Simulation summary

Compound, Space group, System, Functional, Remark, Result, observed
Na₃AsS₄, "Pmn2₁, no. 31", -, DFT-r2SCAN, doubtful, hole mass (harmonic mean over directions) 2.845 m_e, -
PdCo₆, "R3̄m, no. 166", "(112̄0) surface plane, 6.3 Å thin film", DFT-r2SCAN, -, work function 4.5 eV, -
MgKCl₃, "P4/mbm, no. 127", -, DFT-HSE06, -, lattice constant a 6.949 Å; lattice constant c 5.066 Å, -
BeZnS2, Cm, "(010) surface, 9.0 Å film", DFT-HSE06, -, surface energy 0.5 J/m2, -
Zn₄Cu₂La, "I4/mmm, no. 139", "(101) surface plane, 4.0 Å thin film", HSEsol, doubtful: it includes the strain energy of another functional's geometry, surface energy 1.4 J/m2, -
WAs, I41md, "(110) surface, 7.1 Å film", DFT (LDA), -, calculated band gap 0.0 eV, -
AlCo₂Mo, "Fm3̄m, no. 225", "(110) surface plane, 6.2 Å thin film", DFT-PBEsol, -, density of states within about 0.2 eV of the Fermi level 0.899 states/eV per atom; spin polarisation near the Fermi level 8.63 %; largest spin moment on one atom 0.637 μB, -
Rh₂UGe₂, "P4/nmm, no. 129", -, PBEsol+SOC, not the ground state; doubtful, magnetic moment 0.3 μB/atom, -
GaAuSe₂, "P4₂/m, no. 84", "(101) surface plane, 17.6 Å thin film", r2SCAN+SOC, doubtful: it includes the strain energy of another functional's geometry, surface energy 0.3 J/m2, -
Rh₂LaSi₂N, "I4/mmm, no. 139", "(100) surface plane, 4.0 Å thin film", WC, doubtful, work function 3.9 eV, -
Ga₂Nb₅Sb, "I4/mcm, no. 140", "neutral vacancy on the Sb sublattice, supercell size: 32 atoms, reference: pure elements", DFT-r2SCAN, -, formation energy 5.1 eV, -
tetragonal ReCsO₄, "I4₁/amd, no. 141", -, HSE06@PBE, -, calculated smallest direct gap 5.943 eV, -
CoTiGe, "P6₃mc, no. 186", "(101̄0) surface plane, 13.7 Å thin film", DFT-PBEsol, -, surface energy 2.6 J/m2, -
BiScS₂, "C2/c, no. 15", "(010) surface plane, 3.6 Å thin film", DFT-r2SCAN, -, mean distance to the nearest neighbour 2.534 Å; distance between the film's outermost nuclei 2.214 Å; shortest distance between two atoms 2.429 Å, -
GaRu₄Ta₂Zr, "C2/m, no. 12", -, PET-MAD-S 1.6 (machine-learned potential), -, volume 16 Å³/atom, -
Sn₄AuNi₂, "R3̄m, no. 166", "Mo replacing Au, substituted fraction x = 1/4", DFT-HSE06, -, density of states within about 0.4 eV of the Fermi level 0.314 states/eV per atom, -
NiAs-type TiSe, P63/mmc, "Pd substituting for Ti, 1 in 18", DFT-r2SCAN, -, lattice constant a 3.493 Å; lattice constant c 6.616 Å; mean distance from the doped site to its 6 nearest neighbours 2.640 Å; change in volume per atom 1.859 %, -
Ni₂PtCo₂, -, "slab cut parallel to the (110) plane, film thickness ~7 Å, plane indexed on the ordered lattice, Al replacing the outermost Pt atoms", DFT-r2SCAN, -, density of states within about 0.2 eV of the Fermi level 0.815 states/eV per atom; spin polarisation near the Fermi level -62.76 %; largest spin moment on one atom 2.096 μB, -
Cu₂HPS₄, "P1, no. 1", -, DFT-PBEsol, -, formation energy -0.3 eV/atom, -
TaWMo2P4, P3m1, "(11-20) surface, 6.4 Å film", DFT-r2SCAN, -, calculated band gap 0.0 eV, -
MoTaS₃Se, "P3m1, no. 156", "As replacing Se (next to 3 Ta), substituted fraction x = 1/6", r2SCAN+D3(BJ), -, lattice constant a 3.274 Å; lattice constant c 24.93 Å; mean distance from the doped site to its 3 nearest neighbours 2.612 Å; change in volume per atom -0.203 %, -
GeI₂, "P6₃mc, no. 186", -, r2SCAN+rVV10, -, volume 36 Å³/atom, GeI2 (P-6m2): volume 32.94 Å³/atom (diffraction)
Sn₃Pd₂IrLa₃, "P6̄2m, no. 189", "(101̄0) surface plane, 19.6 Å thin film", BEEF-vdW, -, density of states within about 0.2 eV of the Fermi level 0.490 states/eV per atom, -
ZnCa₄Ba, "P4/mmm, no. 123", -, PET-OMAD-S (machine-learned potential), -, shear modulus (Hill average) 11.11 GPa; Young's modulus (Hill average) 27.67 GPa; elastic constant C11 38.82 GPa; elastic constant C12 4.00 GPa; elastic constant C13 12.45 GPa; elastic constant C33 27.44 GPa, -
BiAm, "R3̄m, no. 166", "Pb replacing Bi, substituted fraction x = 1/14", DFT-PBEsol, doubtful, density of states within about 0.4 eV of the Fermi level 2.239 states/eV per atom, -
Ge3Si, R3m, "In substituting for Ge (site 4 of 12), 1 in 36", DFT-HSE06, doubtful: it includes the strain energy of another functional's geometry, substitution energy 1.1 eV, -
Fe2P-type Co₂P, -, "Au replacing Co (4-fold site), substituted fraction x = 1/18", DFT-PBEsol, -, substitution energy 2.2 eV, -
Ti3Mo2Pt, Cmmm, -, EAM (force field), -, lowest optical phonon at the zone centre (negative if imaginary) 66.03 cm⁻¹, -
SrNaAs, "F4̄3m, no. 216", "(110) surface plane, 10.1 Å thin film", optB88-vdW, -, ionization potential 3.7 eV, -
RhV₇, "Im3̄m, no. 229", "neutral antisite vanadium on the Rh sublattice, supercell size: 32 atoms, chemical potential limit: Rh-rich", DFT-HSE06, doubtful: it includes the strain energy of another functional's geometry, formation energy 1.8 eV, -
Cu₃PdLa₂Ge₄, "P4̄m2, no. 115", "neutral vacancy on the Cu sublattice (5-fold site), 30-atom simulation cell", DFT-PBEsol, -, density of states within about 0.4 eV of the Fermi level 0.466 states/eV per atom, -
Al₂Cu₃Au, "I4₁/amd, no. 141", "(001) surface plane, 23.0 Å thin film", DFT-r2SCAN, -, surface energy 1.8 J/m2, -